{"compound": "hexagonal Ga2 In1 Ni3", "space_group": "P6/mmm", "method": "a learned potential, on a structure that the potential relaxed and DFT didn't", "equilibrium volume V_0 from ML force field relaxation only (no DFT relaxation) [Å^3/atom]": 14.84, "MLIP formation energy (MLIP-relaxed structure, no DFT relaxation) [eV atom⁻¹]": -0.375, "energy relative to competing phases from a machine-learning potential, on a geometry optimized with the potential but not with DFT [meV per atom]": 29}
{"compound": "orthorhombic Ge1 Ti1", "space_group": "Cmcm", "method": "a learned potential, on a structure that the potential relaxed and DFT didn't", "equilibrium volume V_0 from ML force field relaxation only (no DFT relaxation) [Å^3/atom]": 15.91, "MLIP formation energy (MLIP-relaxed structure, no DFT relaxation) [eV atom⁻¹]": -0.573, "energy relative to competing phases from a machine-learning potential, on a geometry optimized with the potential but not with DFT [meV per atom]": 43}
{"compound": "rhombohedral C2 Pt1 Ta3", "space_group": "R3m", "method": "a learned potential, on a structure that the potential relaxed and DFT didn't", "equilibrium volume V_0 from ML force field relaxation only (no DFT relaxation) [Å^3/atom]": 13.02, "MLIP formation energy (MLIP-relaxed structure, no DFT relaxation) [eV atom⁻¹]": -0.663, "energy relative to competing phases from a machine-learning potential, on a geometry optimized with the potential but not with DFT [meV per atom]": 93}
{"compound": "CaOs2Be3", "space_group": "P6/mmm", "method": "a learned potential, on a structure that the potential relaxed and DFT didn't", "equilibrium volume V_0 from ML force field relaxation only (no DFT relaxation) [Å^3/atom]": 13.63, "MLIP formation energy (MLIP-relaxed structure, no DFT relaxation) [eV atom⁻¹]": 0.011, "energy relative to competing phases from a machine-learning potential, on a geometry optimized with the potential but not with DFT [meV per atom]": 245}
{"compound": "orthorhombic F3 Hf1 Mg1 O3 V1", "space_group": "Pmn21", "method": "a learned potential, on a structure that the potential relaxed and DFT didn't", "equilibrium volume V_0 from ML force field relaxation only (no DFT relaxation) [Å^3/atom]": 11.44, "MLIP formation energy (MLIP-relaxed structure, no DFT relaxation) [eV atom⁻¹]": -3.497, "energy relative to competing phases from a machine-learning potential, on a geometry optimized with the potential but not with DFT [meV per atom]": 51}
{"compound": "rhombohedral V6 W3 Zn1", "space_group": "R-3m", "method": "a learned potential, on a structure that the potential relaxed and DFT didn't", "equilibrium volume V_0 from ML force field relaxation only (no DFT relaxation) [Å^3/atom]": 14.20, "MLIP formation energy (MLIP-relaxed structure, no DFT relaxation) [eV atom⁻¹]": -0.018, "energy relative to competing phases from a machine-learning potential, on a geometry optimized with the potential but not with DFT [meV per atom]": 44}
{"compound": "hexagonal Cd3 Ge3 Nd2 Zn3", "space_group": "P-62m", "method": "a learned potential, on a structure that the potential relaxed and DFT didn't", "equilibrium volume V_0 from ML force field relaxation only (no DFT relaxation) [Å^3/atom]": 20.08, "MLIP formation energy (MLIP-relaxed structure, no DFT relaxation) [eV atom⁻¹]": -0.402, "energy relative to competing phases from a machine-learning potential, on a geometry optimized with the potential but not with DFT [meV per atom]": 25}
{"compound": "hexagonal Ge2 Tc1", "space_group": "P6222", "method": "a learned potential, on a structure that the potential relaxed and DFT didn't", "equilibrium volume V_0 from ML force field relaxation only (no DFT relaxation) [Å^3/atom]": 14.64, "MLIP formation energy (MLIP-relaxed structure, no DFT relaxation) [eV atom⁻¹]": 0.009, "energy relative to competing phases from a machine-learning potential, on a geometry optimized with the potential but not with DFT [meV per atom]": 274}
{"compound": "tetragonal F2 Ga2 O4 Sb1", "space_group": "P42/mnm", "method": "a learned potential, on a structure that the potential relaxed and DFT didn't", "equilibrium volume V_0 from ML force field relaxation only (no DFT relaxation) [Å^3/atom]": 11.24, "MLIP formation energy (MLIP-relaxed structure, no DFT relaxation) [eV atom⁻¹]": -1.975, "energy relative to competing phases from a machine-learning potential, on a geometry optimized with the potential but not with DFT [meV per atom]": 278}
{"compound": "hexagonal Fe1 N2 Re1", "space_group": "P63/mmc", "method": "a learned potential, on a structure that the potential relaxed and DFT didn't", "equilibrium volume V_0 from ML force field relaxation only (no DFT relaxation) [Å^3/atom]": 9.52, "MLIP formation energy (MLIP-relaxed structure, no DFT relaxation) [eV atom⁻¹]": 0.124, "energy relative to competing phases from a machine-learning potential, on a geometry optimized with the potential but not with DFT [meV per atom]": 155}
{"compound": "rhombohedral Co2 Ge3 Te3", "space_group": "R-3", "method": "a learned potential, on a structure that the potential relaxed and DFT didn't", "equilibrium volume V_0 from ML force field relaxation only (no DFT relaxation) [Å^3/atom]": 20.44, "MLIP formation energy (MLIP-relaxed structure, no DFT relaxation) [eV atom⁻¹]": -0.219, "energy relative to competing phases from a machine-learning potential, on a geometry optimized with the potential but not with DFT [meV per atom]": 24}
{"compound": "monoclinic Bi3 Na1 S5", "space_group": "C2/m", "method": "a learned potential, on a structure that the potential relaxed and DFT didn't", "equilibrium volume V_0 from ML force field relaxation only (no DFT relaxation) [Å^3/atom]": 25.88, "MLIP formation energy (MLIP-relaxed structure, no DFT relaxation) [eV atom⁻¹]": -0.453, "energy relative to competing phases from a machine-learning potential, on a geometry optimized with the potential but not with DFT [meV per atom]": 63}
{"compound": "hexagonal Cu2 Li1 Pt2", "space_group": "P63/mmc", "method": "a learned potential, on a structure that the potential relaxed and DFT didn't", "equilibrium volume V_0 from ML force field relaxation only (no DFT relaxation) [Å^3/atom]": 13.14, "MLIP formation energy (MLIP-relaxed structure, no DFT relaxation) [eV atom⁻¹]": -0.264, "energy relative to competing phases from a machine-learning potential, on a geometry optimized with the potential but not with DFT [meV per atom]": 50}
{"compound": "monoclinic Ca3 I3 Pt1", "space_group": "P21/m", "method": "a learned potential, on a structure that the potential relaxed and DFT didn't", "equilibrium volume V_0 from ML force field relaxation only (no DFT relaxation) [Å^3/atom]": 33.30, "MLIP formation energy (MLIP-relaxed structure, no DFT relaxation) [eV atom⁻¹]": -1.392, "energy relative to competing phases from a machine-learning potential, on a geometry optimized with the potential but not with DFT [meV per atom]": 74}
{"compound": "hexagonal holmium monotelluride", "space_group": "P63/mmc", "experimental value": "HoTe (Fm-3m): volume = 27.98 Å³/atom (diffraction)", "method": "a learned potential, on a structure that the potential relaxed and DFT didn't", "equilibrium volume V_0 from ML force field relaxation only (no DFT relaxation) [Å^3/atom]": 28.34, "MLIP formation energy (MLIP-relaxed structure, no DFT relaxation) [eV atom⁻¹]": -1.462, "energy relative to competing phases from a machine-learning potential, on a geometry optimized with the potential but not with DFT [meV per atom]": 63}
{"compound": "TiAlSi", "space_group": "Cmcm", "method": "a learned potential, on a structure that the potential relaxed and DFT didn't", "equilibrium volume V_0 from ML force field relaxation only (no DFT relaxation) [Å^3/atom]": 15.03, "MLIP formation energy (MLIP-relaxed structure, no DFT relaxation) [eV atom⁻¹]": -0.332, "energy relative to competing phases from a machine-learning potential, on a geometry optimized with the potential but not with DFT [meV per atom]": 168}
{"compound": "hexagonal Ba2 Cu1 S1 Si1", "space_group": "P63/mmc", "method": "a learned potential, on a structure that the potential relaxed and DFT didn't", "equilibrium volume V_0 from ML force field relaxation only (no DFT relaxation) [Å^3/atom]": 27.76, "MLIP formation energy (MLIP-relaxed structure, no DFT relaxation) [eV atom⁻¹]": -1.103, "energy relative to competing phases from a machine-learning potential, on a geometry optimized with the potential but not with DFT [meV per atom]": 81}
{"compound": "Ba3In3SnBi2", "space_group": "P-62m", "method": "a learned potential, on a structure that the potential relaxed and DFT didn't", "equilibrium volume V_0 from ML force field relaxation only (no DFT relaxation) [Å^3/atom]": 34.11, "MLIP formation energy (MLIP-relaxed structure, no DFT relaxation) [eV atom⁻¹]": -0.668, "energy relative to competing phases from a machine-learning potential, on a geometry optimized with the potential but not with DFT [meV per atom]": 61}
{"compound": "rhombohedral B1 Re3", "space_group": "R-3c", "experimental value": "B1 Re3 (Cmcm): volume = 12.21 Å³/atom (diffraction)", "method": "a learned potential, on a structure that the potential relaxed and DFT didn't", "equilibrium volume V_0 from ML force field relaxation only (no DFT relaxation) [Å^3/atom]": 12.78, "MLIP formation energy (MLIP-relaxed structure, no DFT relaxation) [eV atom⁻¹]": 0.082, "energy relative to competing phases from a machine-learning potential, on a geometry optimized with the potential but not with DFT [meV per atom]": 269}
{"compound": "Zr3RuRhIn", "space_group": "F-43m", "method": "a learned potential, on a structure that the potential relaxed and DFT didn't", "equilibrium volume V_0 from ML force field relaxation only (no DFT relaxation) [Å^3/atom]": 19.10, "MLIP formation energy (MLIP-relaxed structure, no DFT relaxation) [eV atom⁻¹]": -0.514, "energy relative to competing phases from a machine-learning potential, on a geometry optimized with the potential but not with DFT [meV per atom]": 149}
{"compound": "hexagonal In1 Mg2 N1", "space_group": "P63/mmc", "method": "a learned potential, on a structure that the potential relaxed and DFT didn't", "equilibrium volume V_0 from ML force field relaxation only (no DFT relaxation) [Å^3/atom]": 16.81, "MLIP formation energy (MLIP-relaxed structure, no DFT relaxation) [eV atom⁻¹]": -0.536, "energy relative to competing phases from a machine-learning potential, on a geometry optimized with the potential but not with DFT [meV per atom]": 58}
{"compound": "hexagonal thallium(I) sulfide", "space_group": "P63/mmc", "experimental value": "Tl2S (R-3): formation enthalpy = -97.1 kJ/mol, or -0.335 eV/atom (298 K); Tl2S (R3): volume = 28.71 Å³/atom (diffraction)", "method": "a learned potential, on a structure that the potential relaxed and DFT didn't", "equilibrium volume V_0 from ML force field relaxation only (no DFT relaxation) [Å^3/atom]": 28.86, "MLIP formation energy (MLIP-relaxed structure, no DFT relaxation) [eV atom⁻¹]": -0.300, "energy relative to competing phases from a machine-learning potential, on a geometry optimized with the potential but not with DFT [meV per atom]": 19}
{"compound": "rhombohedral Na1 O6 Sb1 Ti2", "space_group": "R3", "method": "a learned potential, on a structure that the potential relaxed and DFT didn't", "equilibrium volume V_0 from ML force field relaxation only (no DFT relaxation) [Å^3/atom]": 11.65, "MLIP formation energy (MLIP-relaxed structure, no DFT relaxation) [eV atom⁻¹]": -2.620, "energy relative to competing phases from a machine-learning potential, on a geometry optimized with the potential but not with DFT [meV per atom]": 38}
{"compound": "cubic Ba3 Be2 O6 S1 Zr1", "space_group": "Fd-3m", "method": "a learned potential, on a structure that the potential relaxed and DFT didn't", "equilibrium volume V_0 from ML force field relaxation only (no DFT relaxation) [Å^3/atom]": 18.39, "MLIP formation energy (MLIP-relaxed structure, no DFT relaxation) [eV atom⁻¹]": -3.155, "energy relative to competing phases from a machine-learning potential, on a geometry optimized with the potential but not with DFT [meV per atom]": 67}
{"compound": "monoclinic H6 N2 Sr1 Te1", "space_group": "C2/c", "method": "a learned potential, on a structure that the potential relaxed and DFT didn't", "equilibrium volume V_0 from ML force field relaxation only (no DFT relaxation) [Å^3/atom]": 14.78, "MLIP formation energy (MLIP-relaxed structure, no DFT relaxation) [eV atom⁻¹]": -0.614, "energy relative to competing phases from a machine-learning potential, on a geometry optimized with the potential but not with DFT [meV per atom]": 37}
{"compound": "Pr2HfTe4F2", "space_group": "Pnnm", "method": "a learned potential, on a structure that the potential relaxed and DFT didn't", "equilibrium volume V_0 from ML force field relaxation only (no DFT relaxation) [Å^3/atom]": 25.60, "MLIP formation energy (MLIP-relaxed structure, no DFT relaxation) [eV atom⁻¹]": -2.172, "energy relative to competing phases from a machine-learning potential, on a geometry optimized with the potential but not with DFT [meV per atom]": 100}
{"compound": "tetragonal O4 Ru1 W1", "space_group": "I41md", "method": "a learned potential, on a structure that the potential relaxed and DFT didn't", "equilibrium volume V_0 from ML force field relaxation only (no DFT relaxation) [Å^3/atom]": 10.79, "MLIP formation energy (MLIP-relaxed structure, no DFT relaxation) [eV atom⁻¹]": -1.700, "energy relative to competing phases from a machine-learning potential, on a geometry optimized with the potential but not with DFT [meV per atom]": 46}
{"compound": "rhombohedral C4 Na3 S1", "space_group": "R-3m", "method": "a learned potential, on a structure that the potential relaxed and DFT didn't", "equilibrium volume V_0 from ML force field relaxation only (no DFT relaxation) [Å^3/atom]": 18.91, "MLIP formation energy (MLIP-relaxed structure, no DFT relaxation) [eV atom⁻¹]": -0.419, "energy relative to competing phases from a machine-learning potential, on a geometry optimized with the potential but not with DFT [meV per atom]": 61}
{"compound": "hexagonal Ga2 Ir3 Sn1", "space_group": "P63/mmc", "method": "a learned potential, on a structure that the potential relaxed and DFT didn't", "equilibrium volume V_0 from ML force field relaxation only (no DFT relaxation) [Å^3/atom]": 15.58, "MLIP formation energy (MLIP-relaxed structure, no DFT relaxation) [eV atom⁻¹]": -0.334, "energy relative to competing phases from a machine-learning potential, on a geometry optimized with the potential but not with DFT [meV per atom]": 71}
{"compound": "ScNiBeB", "space_group": "Cmcm", "method": "a learned potential, on a structure that the potential relaxed and DFT didn't", "equilibrium volume V_0 from ML force field relaxation only (no DFT relaxation) [Å^3/atom]": 11.27, "MLIP formation energy (MLIP-relaxed structure, no DFT relaxation) [eV atom⁻¹]": -0.423, "energy relative to competing phases from a machine-learning potential, on a geometry optimized with the potential but not with DFT [meV per atom]": 183}
{"compound": "triclinic Bi2 F12 Hg4 Ta1", "space_group": "P1", "method": "a learned potential, on a structure that the potential relaxed and DFT didn't", "equilibrium volume V_0 from ML force field relaxation only (no DFT relaxation) [Å^3/atom]": 18.24, "MLIP formation energy (MLIP-relaxed structure, no DFT relaxation) [eV atom⁻¹]": -2.163, "energy relative to competing phases from a machine-learning potential, on a geometry optimized with the potential but not with DFT [meV per atom]": 51}
{"compound": "orthorhombic Al2 Ga1 Ni1 Pd2", "space_group": "Pmc21", "method": "a learned potential, on a structure that the potential relaxed and DFT didn't", "equilibrium volume V_0 from ML force field relaxation only (no DFT relaxation) [Å^3/atom]": 13.38, "MLIP formation energy (MLIP-relaxed structure, no DFT relaxation) [eV atom⁻¹]": -0.740, "energy relative to competing phases from a machine-learning potential, on a geometry optimized with the potential but not with DFT [meV per atom]": 62}